First-principles data

[PET-OMat-S (machine-learned potential)] In4AlSb5 (space group I-4): V/N = 35.2 Å³/atom
[BEEF-vdW] Ta2PtPd (space group Cmmm): isotropic aggregate V_S = 2.341 km s⁻¹, Debye characteristic temperature from elastic data = 306.0 K
[HSE06] Ta2WO8 (space group Cm): calculated lowest direct band-gap energy E_dir = 3.613 eV
[RPA@PBEsol] YRu2P2 (space group I4/mmm) (remark: doubtful: it includes the strain energy of another functional's geometry): formation energy from the elements = -1.04 eV/atom
[WC] HfPtSi (space group Imm2) (remark: doubtful: it includes the strain energy of another functional's geometry): formation energy from the elements = -1.09 eV/atom
[PBEsol] RbBrF6 (space group R-3m): softest optical mode frequency at q = 0 (negative if unstable) = -33.66 cm^-1
[r2SCAN] TiNbMoCu (space group F-43m), +1% biaxial strain in the (001) plane: softest optical mode frequency at q = 0 (negative if unstable) = 168.2 cm^-1
[r2SCAN] CuAu2AgIn (space group P3m1): V/N = 18.7 Å³/atom
[PBEsol] RuIrGa2 (space group P4/mmm): (ρλ)_avg over directions = 10.46 10⁻¹⁶ Ω m², in-plane ρ_0 × λ (⊥ c) = 10.46 10⁻¹⁶ Ω m², ρ × λ parallel to the c axis = 10.48 10⁻¹⁶ Ω m², isotropic Poisson ratio (VRH) = 0.310, longitudinal wave speed c_L in a polycrystal = 5.315 km s⁻¹, isotropic aggregate V_S = 2.788 km s⁻¹
[HSE06] ordered AlAs0.5Sb0.5 (space group P-4m2), -1.5% uniaxial strain along [110]: calculated lowest direct band-gap energy E_dir = 1.309 eV, elastic strain energy = 1.282 meV per atom, uniaxial stress (tension positive) = -1.014 GPa
[BEEF-vdW] Mg2CdZnTe4 (space group Cm): formation energy from the elements = -0.66 eV/atom
[HSEsol] TaVNi6 (space group Cmmm): near-Fermi-level density of states (DOS, window half-width ≈ 0.2 eV) = 0.314 states/eV per atom
[r2SCAN] Ca2Zn2S3Se (space group Pm): ε(0) = 10.0
[MACE-MPA-0 (machine-learned potential)] La2AuCu (space group Fm-3m): isotropic shear modulus μ (Hill approximation) = 16.58 GPa, polycrystalline Young's modulus (Hill) = 45.25 GPa, C11 = 75.88 GPa, C12 = 45.47 GPa, C44 = 17.57 GPa, isotropic Poisson ratio (VRH) = 0.364
[r2SCAN] Sr2PdTeO6 (space group C2/m): softest optical mode frequency at q = 0 (negative if unstable) = 117.2 cm^-1, average κ_L at 300 K = 8.105 W/(m·K), orientation-averaged phonon thermal conductivity at 300 K for isotopically pure material = 8.154 W/(m·K)
[HSE06] AsNbO4 (space group Cmc21): calculated lowest direct band-gap energy E_dir = 3.662 eV
[r2SCAN] GaAl2PSb2 (space group P3m1): formation energy from the elements = -0.28 eV/atom
[WC] NbPd2 (space group Immm): near-Fermi-level density of states (DOS, window half-width ≈ 0.2 eV) = 0.627 states/eV per atom, average electron speed at the Fermi level = 5.396 10⁵ m/s
[PET-OMat-S (machine-learned potential)] Ti3MoN2 (space group Imm2) (remark: without LO-TO splitting): highest Γ-point phonon frequency = 634 cm^-1
[LAK] Ti2TaGe (space group Fm-3m): formation energy from the elements = -0.19 eV/atom
[HSE06] Cs2RbRhF6 (space group R-3): calculated lowest direct band-gap energy E_dir = 4.739 eV
[vdW-DF3-opt1] CdZn2Ga (space group P4/mmm): near-Fermi-level density of states (DOS, window half-width ≈ 0.2 eV) = 0.266 states/eV per atom
[LDA] ScGe2GaSeS4 (space group Cm): formation energy from the elements = -0.81 eV/atom
[r²SCAN+SOC] BaAu (space group P63/mmc): V/N = 41.3 Å³/atom; vs experiment: BaAu (Pnma): volume = 32.83 Å³/atom (diffraction)
[SCAN] Ru2IrNi2Al5 (space group P4mm), +3% uniaxial strain along [100], other dimensions held: near-Fermi-level density of states (DOS, window half-width ≈ 0.2 eV) = 0.396 states/eV per atom
[PBEsol+DMFT] CaF2-type NiSi2: calculated band gap E_g = 0.00 eV
[r2SCAN] MoRh (space group P4/mmm): V/N = 14.5 Å³/atom
[HSE06] KCd2InSe4 (space group I-42m), +3% biaxial strain in the (001) plane (remark: doubtful: it relaxed to a cell whose proportions differ from the given one's by over 8%): calculated band gap E_g = 1.47 eV
[HSE06] Zr6NiGa2 (space group P-62m), at 4 GPa (remark: doubtful: the k-mesh, or the interpolation on it, may be too coarse): near-Fermi-level density of states (DOS, window half-width ≈ 0.2 eV) = 0.886 states/eV per atom
[PET-OMAD-S (machine-learned potential)] Cu7Ge (space group Fm-3m), +2.25% shear strain between [110] and [001]: elastic strain energy = 1.316 meV per atom, shear stress = 1.589 GPa
[LC-ωPBE] AgP2 (space group P21/c): calculated lowest direct band-gap energy E_dir = 5.761 eV
[r2SCAN] In2GaN2As (space group P3m1), +3% shear strain between [1-100] and [11-20]: near-Fermi-level density of states (DOS, window half-width ≈ 0.2 eV) = 0.075 states/eV per atom, elastic strain energy = 2.451 meV per atom, shear stress = 1.565 GPa